GGA-PBE run on TaW (Cmmm) finished: volume per atom = 17.0 Å³/atom
Stillinger-Weber (force field) run on rhombohedral Zn₂SeTe (R3m) finished: volume per atom = 25.6 Å³/atom
PBE+D3(BJ) run on hexagonal MoWS₄ (P6̄m2) finished: volume per atom = 17.3 Å³/atom
MACE-MPA-0 (machine-learned potential) run on orthorhombic VTaC₂ (Pmm2) finished: volume per atom = 10.4 Å³/atom
DFT-LDA run on Cd2Hg2S3Se (Pmm2) finished: volume per atom = 25.4 Å³/atom
PET-MAD-S 1.6 (machine-learned potential) run on LaB6 (Pm-3m) finished: volume per atom = 10.4 Å³/atom [experiment: volume = 10.26 Å³/atom (diffraction)]
PET-MAD-S 1.6+D3(BJ) (machine-learned potential) run on monoclinic BiSbTe₃ (P2₁/m) finished: volume per atom = 34.1 Å³/atom
MACE-MPA-0 (machine-learned potential) run on rhombohedral InAg₂ (R3̄m) finished: volume per atom = 20.2 Å³/atom
SevenNet-0 (machine-learned potential) run on rhombohedral SnZnMgGeO₆ (R3) finished: volume per atom = 11.1 Å³/atom
DFT-LDA run on tetragonal SnSrO₃ (I4/mcm) finished: volume per atom = 13.0 Å³/atom [experiment: SnSrO3 (Pnma): volume = 13.13 Å³/atom (diffraction)]
r2SCAN meta-GGA run on tetragonal TiZrLaKO₆ (I4̄) finished: volume per atom = 12.9 Å³/atom
GGA-PBEsol run on β-Ga₂O₃ (C2/m) finished: volume per atom = 10.6 Å³/atom [experiment: volume = 10.44 Å³/atom (273 K, diffraction)]
SevenNet-0 (machine-learned potential) run on rhombohedral Ga₂InScO₆ (R3) finished: volume per atom = 11.3 Å³/atom
MACE-MPA-0 (machine-learned potential) run on orthorhombic W₃V₂TiN₆ (Imm2) finished: volume per atom = 9.5 Å³/atom
DFT-LDA run on chalcopyrite AlCuSe₂ finished: volume per atom = 20.8 Å³/atom [experiment: volume = 21.54 Å³/atom (diffraction)]
PET-OMat-S (machine-learned potential) run on tetragonal ZrGeO₄ (I4̄m2) finished: volume per atom = 12.8 Å³/atom [experiment: ZrGeO4 (I41/a): volume = 10.41 Å³/atom (diffraction)]
PET-OMAD-S (machine-learned potential) run on W2MoS6O3 (Cmmm) finished: volume per atom = 22.5 Å³/atom
rev-vdW-DF2 run on orthorhombic MgSn₂O₃ (Cmme) finished: volume per atom = 18.1 Å³/atom
PET-OMat-S (machine-learned potential) run on tetragonal InNiAg (I4mm) finished: volume per atom = 16.6 Å³/atom
GGA-PBE run on Ga3As2P (I-4m2) finished: volume per atom = 22.7 Å³/atom
MACE-MPA-0 (machine-learned potential) run on orthorhombic Ni₂PI (Pmn2₁) finished: volume per atom = 19.0 Å³/atom
r²SCAN+D3(BJ) run on Al finished: volume per atom = 15.6 Å³/atom [experiment: volume = 16.41 Å³/atom (diffraction)]
PBE+D3(BJ) run on monoclinic SbVSe₄ (P2/m) finished: volume per atom = 22.5 Å³/atom
GGA-PBEsol run on SnS2 (I-42d) finished: volume per atom = 27.3 Å³/atom
MACE-MPA-0 (machine-learned potential) run on zinc-blende InSb (F-43m) finished: volume per atom = 36.1 Å³/atom [experiment: volume = 34.12 Å³/atom (diffraction)]
PET-OMAD-S (machine-learned potential) run on tetragonal SnPb₄Se₅ (I4/mmm) finished: volume per atom = 28.0 Å³/atom
rev-vdW-DF2 run on rhombohedral GeSb₂Se₄ (R3m) finished: volume per atom = 26.0 Å³/atom
GGA-PBE run on cubic PdSe₂ (Pa3̄) finished: volume per atom = 20.5 Å³/atom [experiment: PdSe2 (Pbca): volume = 21.20 Å³/atom (diffraction)]
DFT-LDA run on tetragonal Au₃Ag₂Pt (P4mm) finished: volume per atom = 16.1 Å³/atom
DFT-LDA run on monoclinic BiSbS₃ (C2/m) finished: volume per atom = 23.1 Å³/atom
PBE+D3(BJ) run on monoclinic BiSbSeTe₂ (C2/m) finished: volume per atom = 30.8 Å³/atom
MACE-MPA-0+D3(BJ) (machine-learned potential) run on ScSbSe2Te (R3m) finished: volume per atom = 26.3 Å³/atom